DFT results

RPBE+D3 predicts that Hg$_2$ZnTe$_3$ [C2, No. 5] has a m$_e$* of 0.24 m_e.
r²SCAN gives MgZnO2 [Fd-3m] a V/N of 10 Å³ per atom.
PET-OMat-S (machine-learned potential) gives MnFe$_2$Ni$_3$ [P4/mmm, No. 123] a formation energy per atom of 0.0 eV/atom.
PBE+U predicts that AgMnPO4 [P-1] has a V/N of 13 Å³ per atom.
GGA-PBE predicts that tetragonal Tl$_2$Ba$_2$CuO$_6$ has a lattice parameter along the a axis of 3.905 Å, a cell parameter along the c axis of 23.82 Å, a crystal density of 7.708 g/cc and a mean NN distance of 2.140 Å. When it is measured, a = 3.872, c = 23.15 Å (Tl-2201, tetragonal, polycrystal, in multiphase sample, Tl-deficient, XRD) and the density is 8.06 g/cm³.
GGA-PBEsol gives TaGaAs [C2, No. 5] a formation energy per atom of -0.3 eV/atom.
SevenNet-l3i5 (machine-learned potential) gives RuIrCuAl [P4mm, No. 99] a bulk elastic modulus of 212 GPa.
MACE-MPA-0 (machine-learned potential) predicts that HgZnSTe [R3m, No. 160] has a bulk elastic modulus of 37 GPa.
DFT-LDA predicts that rhombohedral RbGeI3 [R3m] has a computed minimum direct band gap of 0.338 eV.
PET-OMat-S (machine-learned potential) predicts that cubic SrVO$_3$ [Pm-3m, No. 221] ((110)-plane biaxial strain: -1.5%) has a V/N of 12 Å³ per atom. When unstrained SrVO3 (Pm-3m) is measured, the volume is 11.35 Å³/atom (diffraction).
DFT-LDA predicts that In3Cu5O4 [Cm] (remark: doubtful: it includes the strain energy of another functional's geometry) has a formation energy per atom of -0.5 eV/atom.
GGA-PBE predicts that HfTiZr$_2$O$_8$ [I-42m, No. 121] ((110)-plane biaxial strain: +0.75%) has a min. optical phonon freq. at Γ (imag. as negative) of 90.04 cm⁻¹, a relative permittivity ε$_r$ (electronic contribution, averaged over directions) of 5.573 and a polarization-averaged long-wavelength refractive index of 2.361.